Computed values

MACE-MPA-0 (machine-learned potential) predicts that AgInTe2 (space group I-42d) (-2.4% biaxial strain in the (100) plane, other dimensions held) (remark: without LO-TO splitting) has a top optical phonon of 166 cm-1. Measurements on unstrained AgInTe2 (I-42d) find a highest zone-centre phonon of 168 cm⁻¹ (far-infrared reflectivity).
mBEEF predicts that MnRhSb (space group F-43m) has a net moment of 1.26 μB/atom. Experiment gives MnRhSb (F-43m) a saturation moment per atom of 1.21 μB (C1_b half-Heusler).
HSE06 hybrid DFT predicts that tetragonal CaMg2Cd3 (space group No. 123) has a lowest optical phonon at the zone centre (negative if imaginary) of 64.41 cm⁻¹.
GFN1-xTB (tight binding) gives monoclinic In4PN3 (space group No. 8) a lowest optical phonon at the zone centre (negative if imaginary) of 40.94 cm⁻¹.
DFT-LDA gives rhombohedral Sn3NO4F3 (space group No. 146) (5 GPa) a volume of 13.5 Å³/atom.
HSE06 hybrid DFT gives cubic MgLa2Al (space group No. 225) a density of states within about 0.2 eV of the Fermi level of 0.586 states/eV per atom and a mean Fermi velocity of 3.145 10⁵ m/s.
PBEsol+D3 gives HgSiF6 (space group R-3) an elastic Debye temperature of 282.2 K.
DFT (PBEsol) predicts that orthorhombic Y2Ir2Cu (space group No. 71) (in the Y2Ir2Ag lattice) has a phonon-limited resistivity at 300 K of 35.4 μΩ cm.
SCAN+rVV10 predicts that orthorhombic Zr2TaNbGe2 (space group No. 71) has a density of states within about 0.2 eV of the Fermi level of 0.449 states/eV per atom.
SCAN+rVV10 predicts that Fe5Ni (space group P4/mmm) (+1.5% uniaxial strain along [001]) (remark: not the ground state) has a density of states within about 0.2 eV of the Fermi level of 0.671 states/eV per atom, a spin polarisation near the Fermi level of -59.35 % and a largest spin moment on one atom of 2.812 μB.
EDIP (force field) predicts that 27R-SiC (space group No. 160) (biaxially strained by -0.8% in the (0001) plane) has an energy relative to the unstrained cell of 2.145 meV/atom and a mean in-plane stress, positive in tension of -4.176 GPa.
MS-B86bl predicts that SbTeSe (space group C2/m) has a volume of 31.9 Å³/atom.
DFT (PBEsol) predicts that Fe2AlSi (space group P4/mmm) (-3.6% biaxial strain in the (100) plane, other dimensions held) has a density of states within about 0.2 eV of the Fermi level of 0.783 states/eV per atom, a mean Fermi velocity of 3.056 10⁵ m/s, an energy relative to the unstrained cell of 50.59 meV/atom and a mean in-plane stress, positive in tension of -22.77 GPa.
HLE17 gives trigonal Hf3V2CN4 (space group No. 156) (in the Nb3V2CN4 lattice) (remark: doubtful) a net moment of 0.27 μB/atom.
r2SCAN meta-GGA gives trigonal Ba2PI (space group No. 164) an energy of formation of -1.73 eV/atom.
r2SCAN meta-GGA gives A15 Nb3Au a volume of 17.7 Å³/atom. When it is measured, the volume is 17.73 Å³/atom (diffraction).
optB88-vdW gives orthorhombic Sc4PAs3 (space group No. 65) (-1.5% uniaxial deformation along [010]) a density of states within about 0.2 eV of the Fermi level of 0.133 states/eV per atom.
r2SCAN+SOC gives tetragonal MgAu2Zn (space group No. 123) a density of states within about 0.2 eV of the Fermi level of 0.246 states/eV per atom.
DFT (PBEsol) gives rhombohedral ScNiF6 (space group No. 148) (remark: doubtful) a volume of 12.7 Å³/atom.
r2SCAN meta-GGA gives BeMn3Te4 (space group P3m1) (remark: not the ground state) a computed band gap of 0.68 eV.
DFT (PBEsol) gives tetragonal Na2CsNbO4 (space group No. 121) (biaxially strained by -3% in the (001) plane) a lowest optical phonon at the zone centre (negative if imaginary) of 87.95 cm⁻¹, a mean electronic relative permittivity of 3.039, a long-wavelength refractive index (mean over directions) of 1.743 and a birefringence (extraordinary less ordinary index) of 0.002.
MACE-MPA-0 (machine-learned potential) gives orthorhombic Cu3Ge (-1% uniaxial deformation along [001]) a lowest optical phonon at the zone centre (negative if imaginary) of 83.93 cm⁻¹.
LAK gives orthorhombic WMoRu4Ir2 (space group No. 38) (remark: doubtful: it includes the strain energy of another functional's geometry) an energy of formation of -0.23 eV/atom.
PET-OMat-S (machine-learned potential) gives orthorhombic InGaMgO4 (space group No. 74) a volume of 12.1 Å³/atom.